Calculated properties

Compound; Symmetry; Case; experiment; Theory; Remark; Result
CoPd₃Bi₄; Cmc2₁; -; -; DFT (PBE); -; "unit cell dimension a 8.802 Å; b-axis lattice constant 7.340 Å; cell length c 10.54 Å"
wurtzite CdTe; -; -; CdTe (F-43m): shear modulus 14.2 GPa, Young's modulus 38.4 GPa; MACE-MPA-0 (machine-learned potential); -; "Voigt–Reuss–Hill shear modulus 11.72 GPa; isotropic Young's modulus in the Voigt–Reuss–Hill (VRH) scheme 31.44 GPa; elastic constant C11 49.78 GPa; elastic constant C12 28.60 GPa; elastic constant C13 20.28 GPa; elastic constant C33 60.01 GPa"
CaFCl; P6₃/mmc; +2% biaxial strain in the (11-20) plane; unstrained CaFCl (P4/nmm): volume 17.23 Å³/atom (diffraction); PBE+D3(BJ); -; V/N 19 Å³/atom
TiSiC₂; P6₃mc; on the lattice of HfSiC2; -; revPBE; -; calculated min. direct gap 1.312 eV
cubic Mg₂Sn; -; on the lattice of Mg2Pb; -; DFT (PBE); doubtful; density of electronic states g(E) within roughly 0.2 eV on either side of the Fermi level 0.091 states/eV per atom
NbCr₂ZrP₄; Pm; at 6 GPa; -; PET-OMat-S (machine-learned potential); -; V/N 15 Å³/atom
orthorhombic BaTiO₃; -; -1.2% biaxial strain in the (100) plane; -; DFT (PBE); -; "total energy per atom referenced to zero strain 1.645 meV/atom; average in-plane stress (tensile positive) -1.578 GPa"
Cu3Pt; Pm-3m; -; -; SevenNet-0 (machine-learned potential); without LO-TO splitting; maximum zone-center phonon frequency (no LO-TO splitting) 215 cm^-1